First-principles data

HfIn2Li2Zn (space group I4mm) by DFT-r2SCAN → density of states within about 0.4 eV of the Fermi energy 0.336 states/eV per atom, highest Gamma-point phonon wavenumber of the calculated cell 381.3 cm^-1, Li2HfZn3–Li2HfIn3 mixing energy (P4/mmm endmembers as reference) -3.901 meV per atom
GaN6Sc2Zr3 (space group C2/m) by DFT-HSE06 → density of states within about 0.4 eV of the Fermi energy 0.187 states/eV per atom, highest Gamma-point phonon wavenumber of the calculated cell 577.3 cm^-1, ScZrN2–GaZrN2 mixing energy (P4/mmm endmembers as reference) 15.92 meV per atom
Au8NbTa (space group Cmmm) by DFT-r2SCAN → density of states within about 0.4 eV of the Fermi energy 0.449 states/eV per atom, highest Gamma-point phonon wavenumber of the calculated cell 205.5 cm^-1, TaAu4–NbAu4 mixing energy (I4/mmm endmembers as reference) -1.040 meV per atom
Al3Fe2Ir (space group P4/mmm) by DFT (LDA) → density of states within about 0.4 eV of the Fermi energy 0.803 states/eV per atom, spin polarisation near the Fermi level -37.83 %, maximum atom-resolved spin moment 0.537 Bohr magnetons
Sc6CoNi3Zn2 (space group I4mm), +1.6% biaxial strain in the (001) plane, other dimensions held by optB88-vdW → density of states within about 0.4 eV of the Fermi energy 0.742 states/eV per atom
ReS8TiV2 (space group Pmm2) by LAK → density of states within about 0.4 eV of the Fermi energy 0.174 states/eV per atom, spin polarisation near the Fermi level 52.75 %, maximum atom-resolved spin moment 0.946 Bohr magnetons
AlB2-type B2Mg (space group P6/mmm) by DFT (LDA) → density of states within about 0.4 eV of the Fermi energy 0.225 states/eV per atom, polarization-averaged intraband plasma energy 7.199 eV, ħω_p,ab 7.321 eV, Drude plasma energy ħω_p along the c axis 6.950 eV, mean ρ0 × λ over crystal directions 8.761 10⁻¹⁶ Ω m², basal-plane ρλ 8.169 10⁻¹⁶ Ω m² [measured: plasma energy 6.3 eV (in the basal plane, 295 K, ellipsometry and reflectivity), plasma energy 6.3 eV (roughly, along c, from the spectral weight below 1.7 eV, at room temperature, by ellipsometry and reflectivity, on a single crystal)]
NiPt (space group C2/m) by AM05 → density of states within about 0.4 eV of the Fermi energy 1.475 states/eV per atom, spin polarisation near the Fermi level -54.01 %, maximum atom-resolved spin moment 0.795 Bohr magnetons [measured: Ni0.5Pt0.5 (alloy, Fm-3m): ordered moment 0.28 μB (for Ni, magnetic diffuse neutron scattering)]
In2LuY3Zn2 (space group P-4m2) by DFT-r2SCAN → density of states within about 0.4 eV of the Fermi energy 0.600 states/eV per atom, shear modulus (VRH average) 35.88 GPa, Hill Young's modulus EH 91.15 GPa, highest Gamma-point phonon wavenumber of the calculated cell 190.3 cm^-1, Y2ZnIn–Lu2ZnIn mixing energy (Fm-3m endmembers as reference) 2.425 meV per atom, Poisson's ratio from the Hill-averaged bulk and shear moduli 0.270
Al2InP3 (space group P6322) by DFT-PBEsol → density of states within about 0.4 eV of the Fermi energy 0.311 states/eV per atom, highest Gamma-point phonon wavenumber of the calculated cell 332.6 cm^-1, AlP–InP mixing energy (P63/mmc endmembers as reference) 78.62 meV per atom
Ba3Se6Ti2 (space group I4/mmm) by DFT-PBEsol (remark: doubtful) → density of states within about 0.4 eV of the Fermi energy 0.711 states/eV per atom, spin polarisation near the Fermi level 18.78 %, maximum atom-resolved spin moment 0.219 Bohr magnetons
Ba3Sc2ZrS9 (space group P-3m1) by DFT (LDA) → density of states within about 0.4 eV of the Fermi energy 0.543 states/eV per atom
MgZn3Zr4Rh4 (space group I4mm), -2.4% uniaxial strain along [001] by DFT-PBEsol → density of states within about 0.4 eV of the Fermi energy 0.604 states/eV per atom, strain-induced change in total energy 4.297 meV per atom, uniaxial stress (+ tensile, − compressive) -3.551 GPa
CrNTi2 (space group P-3m1) by AM05 → density of states within about 0.4 eV of the Fermi energy 0.820 states/eV per atom, maximum atom-resolved spin moment 1.769 Bohr magnetons
GeRh4SiTi2 (space group Cmmm) by DFT-PBEsol (remark: doubtful: it relaxed to a cell whose proportions differ from the given one's by over 8%) → density of states within about 0.4 eV of the Fermi energy 0.532 states/eV per atom, shear modulus (VRH average) 74.44 GPa, Hill Young's modulus EH 201.9 GPa, highest Gamma-point phonon wavenumber of the calculated cell 358.9 cm^-1, TiRh2Si–TiRh2Ge mixing energy (I4/mmm endmembers as reference) 1.549 meV per atom, Poisson's ratio from the Hill-averaged bulk and shear moduli 0.356
Mo2NbReSe8 (space group Pmm2) by DFT-PBEsol → density of states within about 0.4 eV of the Fermi energy 0.417 states/eV per atom
AgAl3Au5Zr3 (space group Imm2) by N12 → density of states within about 0.4 eV of the Fermi energy 0.364 states/eV per atom
SnSi3 (space group P3m1), on the lattice of GeSi3 by HISS+SOC → density of states within about 0.4 eV of the Fermi energy 0.051 states/eV per atom
IrPb (space group Cmcm) by OFR2 → density of states within about 0.4 eV of the Fermi energy 0.589 states/eV per atom
TaPt2S3Te3 (space group Cm) by mBEEF → density of states within about 0.4 eV of the Fermi energy 0.424 states/eV per atom
MgFeO4 (space group Pnc2), on the lattice of MgRuO4 by TM → density of states within about 0.4 eV of the Fermi energy 0.233 states/eV per atom, spin polarisation near the Fermi level 34.71 %, maximum atom-resolved spin moment 2.032 Bohr magnetons
Ga4NP3 (space group Pm-3m) by DFT-HSE06 → density of states within about 0.4 eV of the Fermi energy 0.369 states/eV per atom, highest Gamma-point phonon wavenumber of the calculated cell 323.7 cm^-1
Hf3Se2 (space group I4/mmm) by r²SCAN+rVV10 → density of states within about 0.4 eV of the Fermi energy 0.322 states/eV per atom
MoSe8TiW2 (space group Pmm2) by MS-B86bl → density of states within about 0.4 eV of the Fermi energy 0.321 states/eV per atom
Se8Sn3Zr (space group P2/m), keeping the VSn3Se8 lattice by r²SCAN+D3(BJ) → density of states within about 0.4 eV of the Fermi energy 0.203 states/eV per atom
In3VNi2Se6 (space group P-62m) by DFT (LDA) → density of states within about 0.4 eV of the Fermi energy 0.701 states/eV per atom
Hf2Pd3Pt3 (space group Fmmm) by DFT-r2SCAN → density of states within about 0.4 eV of the Fermi energy 0.249 states/eV per atom, highest Gamma-point phonon wavenumber of the calculated cell 213.7 cm^-1, HfPd3–HfPt3 mixing energy (Pm-3m endmembers as reference) -28.95 meV per atom
NbPdTiZr (space group Cmm2) by optPBE-vdW → density of states within about 0.4 eV of the Fermi energy 1.004 states/eV per atom
IrO8W3 (space group Immm) by TPSS → density of states within about 0.4 eV of the Fermi energy 0.468 states/eV per atom
HfPtSe2Te2 (space group Cm) by DFT-r2SCAN → density of states within about 0.4 eV of the Fermi energy 0.159 states/eV per atom
Pb3Si11 (space group I-4m2) by optB88-vdW → density of states within about 0.4 eV of the Fermi energy 0.124 states/eV per atom
Nb3Ru6InGa2 (space group Immm) by DFT-PBEsol → density of states within about 0.4 eV of the Fermi energy 0.163 states/eV per atom, shear modulus (VRH average) 113.3 GPa, Hill Young's modulus EH 294.9 GPa, highest Gamma-point phonon wavenumber of the calculated cell 245.8 cm^-1, NbRu2Ga–NbRu2In mixing energy (Fm-3m endmembers as reference) 8.275 meV per atom, Poisson's ratio from the Hill-averaged bulk and shear moduli 0.301